DFT results

| formula | space group | case | functional | remark | result | experimental value |
|---|---|---|---|---|---|---|
| SnPbO2 | R3m, no. 160 | biaxial ε∥ = -3%, (0001) plane | DFT-r2SCAN | - | computed minimum direct band gap 1.582 eV | - |
| columbite-type SnO2 | - | -2.25% axial strain along [100] at fixed cross-section | HSE03 | - | computed minimum direct band gap 3.106 eV | SnO2 (Pbcn): band gap = 3.74 eV (film, optical transmission) |
| Cd3SeTe2 | Immm, no. 71 | - | DFT-PBEsol | - | density of states within about 0.2 eV of the Fermi energy 0.319 states/eV per atom | - |
| Ti2Ta2Ru5Ni | P4mm | - | DFT-PBEsol | - | density of states within about 0.2 eV of the Fermi energy 0.726 states/eV per atom; spin polarization near EF -15.49 %; largest local spin magnetic moment μ_spin 0.318 μB | - |
| NiFeO2 | C2/m, no. 12 | - | RPBE | doubtful: the average over energy may be far from the value at the Fermi level itself, and can even change the other way | density of states within about 0.4 eV of the Fermi energy 0.751 states/eV per atom | - |
| ordered MnSe0.25Te0.75 | P4mm, no. 99 | - | rev-vdW-DF2 | - | lattice parameter a 4.063 Å; c 12.05 Å; volumetric mass density 5.687 g cm⁻³; mean nearest-neighbor separation 2.587 Å; distance from tellurium to the closest atom in its first coordination shell 2.652 Å; longest Te–neighbour distance in the first coordination sphere 2.657 Å | - |
| ordered Mg0.5Cd0.5Cl2 | - | atomically thin sheet | DFT-r2SCAN | - | IP 8.31 eV | - |
| ordered HfS0.5Se0.75Te0.75 | P3m1, no. 156 | - | optB88-vdW | doubtful: it includes the strain energy of another functional's geometry | E_form -1.18 eV/atom | - |
| ordered Ge0.5Si0.5O2 | Fmmm, no. 69 | at p = 6 GPa | DFT-PBE | - | lattice parameter a 5.436 Å; length of lattice vector b 12.71 Å; c 13.29 Å; volumetric mass density 2.383 g cm⁻³; mean nearest-neighbor separation 1.644 Å; distance from oxygen to the closest atom in its first coordination shell 1.610 Å | - |
| Te | Pm-3m | - | rSCAN | - | density of states within about 0.2 eV of the Fermi energy 0.562 states/eV per atom; average Fermi velocity 15.66 10⁵ m/s | - |
| Nb2WMoSe8 | Pmm2 | +0.5% biaxial strain in the (010) plane | rev-vdW-DF2 | - | density of states within about 0.4 eV of the Fermi energy 0.561 states/eV per atom; strain energy Es 0.715 meV/atom; average in-plane stress (σxx + σyy)/2 (tensile > 0) 0.980 GPa | - |
| FeCo3 | Pm-3m, no. 221 | - | EAM (force field) | - | volume per atom 11.3 Å³ per atom | - |
| TiSiO4 | Cmmm, no. 65 | - | DFT-r2SCAN | - | computed minimum direct band gap 1.586 eV | - |
| Zn3Cd3SeTe5 | Cm, no. 8 | - | PET-OMat-S (machine-learned potential) | without LO-TO splitting | highest optical phonon frequency at Γ 184 cm^-1 | - |
| ordered Pd2Ge0.5Si0.5 | P-6, no. 174 | biaxial ε∥ = -0.75%, (0001) plane | DFT-PBE | - | volume per atom 14.9 Å³ per atom | - |
| ZrCe2O6 | P-3m1, no. 164 | +1.6% biaxial strain parallel to (0001), zero out-of-plane strain | DFT-PBE | without LO-TO splitting | highest optical phonon frequency at Γ 540 cm^-1 | - |
| ZnCu2Ni | P4/mmm, no. 123 | at p = 12 GPa | DFT-PBE | - | density of states within about 0.2 eV of the Fermi energy 0.267 states/eV per atom; average Fermi velocity 6.582 10⁵ m/s | - |
| hexagonal ZnSe | - | - | PBE+D3(BJ) | - | arithmetic mean of the Voigt and Reuss shear moduli 26.54 GPa; isotropic Young's modulus in the Voigt–Reuss–Hill (VRH) scheme 69.81 GPa; stiffness matrix element C11 100.5 GPa; stiffness matrix element C12 49.11 GPa; stiffness matrix element C13 36.82 GPa | ZnSe (F-43m): shear modulus = 28.5 GPa (polycrystal), Young's modulus = 71 GPa (Kodak Irtran 4) |
| ordered Sn0.75Ge0.25SSe | P-3m1, no. 164 | - | r2SCAN+D3(BJ) | - | orientationally averaged effective hole mass (harmonic average) 0.530 m_e | - |
| MgAlPO5 | P21/c | - | DFT-r2SCAN | - | volume per atom 12.4 Å³ per atom | - |
| Al3In3P2As4 | Cm, no. 8 | - | HSE06@PBE | - | computed band gap 1.65 eV | - |
| ordered Hf0.25Ti0.75O2 | Cm, no. 8 | biaxial ε∥ = -3.6%, (001) plane | DFT-PBEsol | doubtful | orientationally averaged effective hole mass (harmonic average) 3.485 m_e; strain energy Es 36.16 meV/atom | - |
| CSn2N4 | Pm | - | DFT-PBEsol | - | computed minimum direct band gap 0.260 eV | - |
| NbInLu4O10 | Cc, no. 9 | - | SevenNet-0+D3(BJ) (machine-learned potential) | without LO-TO splitting | highest optical phonon frequency at Γ 860 cm^-1 | - |